DFT results

Task: estimate the DFT-PBEsol result for cubic lead titanate.
Answer: a 3.923 Å, theoretical density 8.333 g/cc and average nearest-neighbor distance ⟨d_NN⟩ 2.124 Å
As measured, it has a = 3.961 Å (cubic perovskite). As measured, PbTiO3 (P4mm) has a density of 7.9 g/cm³ (single crystal).

Task: estimate the DFT-PBEsol result for beta-silver aluminate ((010)-plane biaxial strain: -2.4%).
Answer: a 5.223 Å, b 7.088 Å, lattice parameter c 5.316 Å, theoretical density 5.632 g/cc, average nearest-neighbor distance ⟨d_NN⟩ 1.894 Å and distance from silver to the closest atom in its first coordination shell 2.301 Å
Experiment gives AgAlO2 (Pna21) a = 5.431, b = 6.98, c = 5.375 Å (diffraction, on the paper's own axes).

Q: What does DFT-PBEsol give for KLi2F3 in Immm (at 4.5 GPa)?
A: The a is 2.936 Å, the b is 4.835 Å, the lattice parameter c is 9.386 Å, the theoretical density is 2.742 g/cc, the average nearest-neighbor distance ⟨d_NN⟩ is 1.997 Å and the mean bond length between the K site and its 8 nearest neighbours is 2.571 Å.

Task: estimate the DFT-PBEsol result for MnP-type platinum monogermanide ((001)-plane biaxial strain: -1.2%).
Answer: a 5.671 Å, b 3.657 Å, lattice parameter c 6.175 Å, theoretical density 13.88 g/cc, average nearest-neighbor distance ⟨d_NN⟩ 2.480 Å and distance from germanium to the closest atom in its first coordination shell 2.480 Å
In experiments on PtGe (Pnma), a = 5.719, b = 3.697, c = 6.084 Å (diffraction, on the paper's own axes).

Q: What does DFT-PBEsol give for GaInO3 II (pressure: 6 GPa)?
A: The a is 3.297 Å, the lattice parameter c is 11.93 Å, the theoretical density is 6.875 g/cc, the average nearest-neighbor distance ⟨d_NN⟩ is 1.972 Å, the distance from gallium to the closest atom in its first coordination shell is 1.903 Å and the d_max from Ga to its first coordination shell is 1.940 Å.
Experimentally, GaInO3 (P63/mmc) at ambient pressure has a = 3.31, c = 12.039 Å (database record of J. Inorg. Nucl. Chem. 30).

Task: estimate the PBE+U result for B2MnNi3O8 in Pmc21, #26.
Answer: a 3.074 Å, b 9.432 Å and lattice parameter c 9.255 Å

Q: What does DFT-PBE give for Ti3MoSi3Ge in Pm (-1.5% biaxial strain in the (001) plane)?
A: The a is 4.942 Å, the b is 3.575 Å, the lattice parameter c is 7.142 Å, the theoretical density is 5.542 g/cc, the average nearest-neighbor distance ⟨d_NN⟩ is 2.474 Å and the distance from molybdenum to the closest atom in its first coordination shell is 2.550 Å.

Task: estimate the DFT-PBEsol result for Al2In2P3Sb in Pm, #6.
Answer: a 7.130 Å, b 4.115 Å, lattice parameter c 7.179 Å, theoretical density 4.161 g/cc, average nearest-neighbor distance ⟨d_NN⟩ 2.473 Å and β (conventional cell) 109.2 °

Q: What does DFT-PBEsol give for a two-dimensional crystal of GeSe2Sn (uniaxially strained in-plane by +1.6%, normal to a shortest lattice vector)?
A: The a is 4.039 Å, the b is 4.301 Å, the average nearest-neighbor distance ⟨d_NN⟩ is 2.599 Å, the distance between the outermost atomic planes is 2.669 Å, the distance from selenium to the closest atom in its first coordination shell is 2.519 Å and the d_max from Se to its first coordination shell is 3.081 Å.

Task: estimate the DFT-PBEsol result for layered lithium niobite ((0001)-plane biaxial strain: +1%).
Answer: a 2.920 Å, lattice parameter c 10.35 Å, theoretical density 5.726 g/cc, average nearest-neighbor distance ⟨d_NN⟩ 2.122 Å, distance from lithium to the closest atom in its first coordination shell 2.118 Å and d_max from Li to its first coordination shell 2.118 Å
Measurements on unstrained LiNbO2 (P63/mmc) find a = 2.921, c = 10.459 Å (diffraction).

Q: What does rev-vdW-DF2 give for BrGePPb in Pmn21, #31?
A: The a is 3.870 Å, the b is 11.46 Å, the lattice parameter c is 4.619 Å, the theoretical density is 6.335 g/cc, the average nearest-neighbor distance ⟨d_NN⟩ is 2.655 Å and the distance from phosphorus to the closest atom in its first coordination shell is 2.390 Å.

Q: What does DFT-PBE give for AlN5Sc4 in R-3m, #166 ((0001)-plane biaxial strain: -1.2%)?
A: The a is 3.100 Å, the lattice parameter c is 38.44 Å, the theoretical density is 4.313 g/cc, the average nearest-neighbor distance ⟨d_NN⟩ is 2.191 Å, the distance from aluminum to the closest atom in its first coordination shell is 2.118 Å and the d_max from Al to its first coordination shell is 2.118 Å.